crystal; symmetry; case; theory; remark; calculated direct band gap [eV]; observed
NASICON-type RbSn2P3O12; -; -; PBEsol+D3; -; 3.521; -
h-BN; -; at 3 GPa; PBE; -; 3.261; BN (hexagonal layered, P63/mmc): smallest direct gap = 6.36 eV (film, 300 K, photocurrent excitation spectroscopy)
Ga3AlP3As; Cm; +1.6% biaxial strain in the (001) plane; HSE06@PBE; -; 2.012; -
cubic CaTiO3; -; at 2.5 GPa; BLYP; -; 2.323; CaTiO3 (orthorhombic perovskite, Pnma) at ambient pressure: smallest direct gap = 3.5 eV (Gamma-Gamma, approximate)
Al1 La1 O3; Imma, no. 74; biaxially strained by +1.2% in the (001) plane; r2SCAN+D4; -; 4.332; unstrained Al1 La1 O3 (perovskite, R-3c): band gap = 5.6 eV
Al1 O3 Y1; R-3c, no. 167; -; HSEsol; -; 6.781; -
As2 In6 P3 Sb1; P-4m2, no. 115; -3.6% uniaxial deformation along [110], cell otherwise fixed; PW91; doubtful: the gap is so narrow that the bands may be crossed or inverted; 0.023; -
Al1 Cs2 H6 Li1; Fm-3m, no. 225; -; HSE03; -; 3.554; -
ordered GaTe0.5Se0.5; R3m, no. 160; -; GW (G0W0 from PBEsol); -; 0.623; GaTe0.5Se0.5 (alloy, monoclinic, C2/m): band gap = 1.8 eV (nanostructure, photoluminescence)
willemite-II Si3N4; -; -; PBE0@PBE; -; 6.436; Si3N4 (c (cubic), Fd-3m): band gap = 4.8 eV
Lu2C2O7; C2/m; -; HSE06@PBE; -; 6.275; -
wurtzite AlSb; P63mc, no. 186; biaxially strained by +1% in the (11-20) plane; r2SCAN+D4; -; 1.376; unstrained AlSb (cubic): smallest direct gap = 2.3 eV (4.2 K, at the Γ point)
Al1 B4 N5; R3m, no. 160; biaxially strained by +1% in the (10-10) plane; PBEsol; -; 3.655; -
Cd3 Cu2 P10; R3m, no. 160; -0.5% [1-100] uniaxial strain; PBE; -; 1.042; -
spinel Sn3N4; -; +1.8% shear, axes [110] and [001]; PBE; -; 0.185; unstrained Sn3N4 (Fd-3m): band gap = 1.6 eV (powder, soft X-ray absorption and emission spectroscopy)
ordered Mg1.5Cd1.5P2; P-42m, no. 111; -; TASK; -; 1.777; -
Bi1 Sc1 Se2 Te1; -; nanosheet; HSEsol; -; 1.215; -
Ga2 In1 O6 Sc1; R3, no. 146; -; LDA (VWN); -; 2.957; -
ordered Hf0.5Zr0.5SiO4; Amm2, no. 38; at 1.5 GPa; HSE06@PBE; -; 4.787; -
ordered In0.5Ga0.5Se0.25Te0.75; Fmm2, no. 42; biaxially strained by +3% in the (100) plane; RPBE; -; 0.792; -
Ba3 Hf1 O9 Sn2; P4/mmm, no. 123; -; r2SCAN; -; 2.560; -
Sc5InN6; C2/m; +1% biaxial strain in the (100) plane; HSE06; -; 2.401; -
hexagonal CdH2O2; -; +1.5% [11-20] uniaxial strain; HSE06@PBE; -; 3.715; -
Al1 B5 P6; Cm, no. 8; -; HSE06@PBE; -; 2.221; -